DFT results

ordered NbGe0.5Sn0.5 [P3m1, no. 156] / PET-OMat-S (machine-learned potential) / lowest optical phonon frequency at Γ (imaginary shown as negative): -31.86 cm⁻¹
Ga3Al3N4As2 [Pmm2] / PBEsol / volume: 14 Å³/atom
ordered Si0.5Ge0.5 [C2/c, no. 15], at 1.5 GPa / MS2 / orientationally averaged effective hole mass (harmonic average): 0.196 m_0
Zr5Al2C3 [R-3m, no. 166] / PBEsol / DOS within ~0.2 eV of EF: 0.300 states/eV per atom / GH: 104.9 GPa / Young's modulus E in the Hill approximation: 252.8 GPa / elastic constant C11: 302.6 GPa / elastic constant C12: 74.07 GPa / elastic constant C13: 71.62 GPa
W3GaC [Pm-3m] / PBE / DOS within ~0.2 eV of EF: 0.543 states/eV per atom
ordered Sn0.125Si0.875C [P3m1, no. 156], +1.6% biaxial strain in the (0001) plane / r2SCAN / total energy per atom referenced to zero strain: 9.393 meV per atom / average of the two in-plane principal stresses (tension taken as positive): 8.395 GPa
ordered In0.5Ga1.5O3 [Cm, no. 8], -1% biaxial strain in the (010) plane / PBEsol (remark: doubtful) / orientationally averaged effective hole mass (harmonic average): 3.024 m_0
CoNiSi4 [P4/mmm, no. 123] / PBEsol / DOS within ~0.2 eV of EF: 0.186 states/eV per atom
rhombohedral rubidium germanium iodide, -1.5% biaxial strain in the (10-10) plane / PET-MAD-S 1.6 (machine-learned potential) / volume: 43 Å³/atom [expt.: unstrained RbGeI3 (Pm-3m): volume = 43.07 Å³/atom (diffraction)]
GeSc2S4 [I-4m2, no. 119] / PBE (remark: doubtful: it includes the strain energy of another functional's geometry) / ΔEf: -1.4 eV per atom
ZrMoSiGe [Pmmm, no. 47] / r2SCAN / calculated density: 7.207 g/cm³ / average distance from each atom to its closest neighbor: 2.669 Å / cell parameter a: 3.533 Å / b-axis length: 4.001 Å / unit-cell edge length c: 4.692 Å / average distance from the Mo site to its 12 nearest neighbors: 2.896 Å
YScBN3 [Imm2, no. 44] / PBEsol0 / theoretical E_gap: 2.5 eV
Ti2SnO6 [C2, no. 5] / r2SCAN / theoretical lowest direct band-gap energy E_dir: 4.181 eV
Hf3Co3Sb4 [I-43d] / PBE / cell parameter a: 9.095 Å
PbZnO2 [P4mm], +2.4% uniaxial strain along [110], other dimensions held / LDA (remark: doubtful) / electron effective mass m*: 0.75 m_0
Zr2Pd3AlCl2 [I-4m2], at 0.5 GPa / PBE+D3(BJ) / cell parameter a: 3.481 Å / unit-cell edge length c: 26.04 Å / calculated density: 6.313 g/cm³ / average distance from each atom to its closest neighbor: 2.584 Å / min. Pd–1NN distance: 2.461 Å / d_max from Pd to its first coordination shell: 2.745 Å